Simulation summary

vacancy-ordered double perovskite rubidium hexachlorostannate(IV), uniaxially strained by +1% along [001] by PBEsol (remark: without LO-TO splitting) => highest phonon wavenumber at q = 0 (without LO–TO splitting) 301 1/cm; vs experimental value: Rb2SnCl6 (Fm-3m): highest zone-centre phonon = 318 cm⁻¹ (at room temperature, by Raman spectroscopy, on small crystals)
Rb2SeCl4IBr (I4mm), biaxial ε∥ = +1.2%, (110) plane by PBEsol (remark: without LO-TO splitting) => highest phonon wavenumber at q = 0 (without LO–TO splitting) 264 1/cm
NbWSe2Te2 (P3m1) by rVV10 (remark: without LO-TO splitting) => highest phonon wavenumber at q = 0 (without LO–TO splitting) 272 1/cm
ordered In0.5Al0.5Sb (R3m) by optPBE-vdW (remark: without LO-TO splitting) => highest phonon wavenumber at q = 0 (without LO–TO splitting) 302 1/cm
RhPdZnAl (P4mm) by PBEsol (remark: without LO-TO splitting) => highest phonon wavenumber at q = 0 (without LO–TO splitting) 332 1/cm
La2PdCuGe2 (P-6m2) by PET-OMat-S (machine-learned potential) (remark: without LO-TO splitting) => highest phonon wavenumber at q = 0 (without LO–TO splitting) 211 1/cm
MgYAu2Cd2 (P-3m1) by PBEsol (remark: without LO-TO splitting) => highest phonon wavenumber at q = 0 (without LO–TO splitting) 237 1/cm
RhPtNiAl3 (P3m1) by PBEsol (remark: without LO-TO splitting) => highest phonon wavenumber at q = 0 (without LO–TO splitting) 327 1/cm
TaW2MoP4 (P-6m2) by PET-OMat-S (machine-learned potential) (remark: without LO-TO splitting) => highest phonon wavenumber at q = 0 (without LO–TO splitting) 447 1/cm
Ta3Cu (Pm-3n) by r2SCAN (remark: without LO-TO splitting) => highest phonon wavenumber at q = 0 (without LO–TO splitting) 252 1/cm
TaFeRh2 (P4/mmm) by HSE06 (remark: doubtful; without LO-TO splitting) => highest phonon wavenumber at q = 0 (without LO–TO splitting) 249 1/cm
Hf2N2Se (P63/mmc), biaxial ε∥ = +0.75%, (0001) plane by PBEsol (remark: without LO-TO splitting) => highest phonon wavenumber at q = 0 (without LO–TO splitting) 630 1/cm